{"formula": "Na3TeO3F3", "sg": "R3", "xc": "DFT-r2SCAN", "remark": "without LO-TO splitting", "maximum zone-center phonon frequency (no LO-TO splitting) [cm^-1]": 789}
{"formula": "MoS3", "sg": "Imma", "xc": "DFT-r2SCAN", "enthalpy of formation [eV/atom]": -0.38, "experiment": "MoS3 (phase not stated): formation enthalpy = -61.2 kcal/mol, or -0.663 eV/atom (298 K)"}
{"formula": "MgZnPb2As4", "sg": "I-4", "xc": "PBEsol+D3(BJ)", "lowest optical phonon frequency at Γ (imaginary shown as negative) [cm^-1]": 32.10}
{"formula": "MgAs3P", "sg": "Pc", "xc": "BEEF-vdW", "remark": "doubtful: the gap is so narrow that the bands may be inverted", "CBM effective mass [m₀]": 0.33}
{"formula": "Zn3CdSeTe3", "sg": "R3m", "xc": "DFT-PBEsol", "theoretical Eg [eV]": 0.83}
{"formula": "Zr2N2Se", "sg": "P63/mmc", "xc": "HISS", "remark": "without LO-TO splitting", "maximum zone-center phonon frequency (no LO-TO splitting) [cm^-1]": 698}
{"formula": "InAlGaB2N5", "sg": "Cm", "case": "-2.4% equibiaxial strain in (001), other strain components zero", "xc": "DFT-r2SCAN", "low-frequency dielectric constant": 12.3}
{"formula": "Cs3PS3", "sg": "R3m", "case": "uniaxial [1-100] strain of +1.5%, laterally clamped", "xc": "DFT-PBEsol", "remark": "without LO-TO splitting", "maximum zone-center phonon frequency (no LO-TO splitting) [cm^-1]": 439}
{"formula": "NbAlSr2O6", "sg": "Fm-3m", "case": "(110)-plane biaxial strain: -0.5%", "xc": "DFT-PBEsol", "mean atomic volume [Å³/atom]": 11.6}
{"formula": "Sn2Be2P3Sb", "sg": "C2", "xc": "TASK", "mh* (harmonic average over directions) [m₀]": 0.192}
{"formula": "AlGa3BAs5", "sg": "R3m", "xc": "HISS", "theoretical Eg [eV]": 1.05}
{"formula": "orthorhombic LaScO3", "sg": "Pnma", "xc": "SCAN+rVV10", "mean atomic volume [Å³/atom]": 13.2, "experiment": "volume = 13.31 Å³/atom (diffraction)"}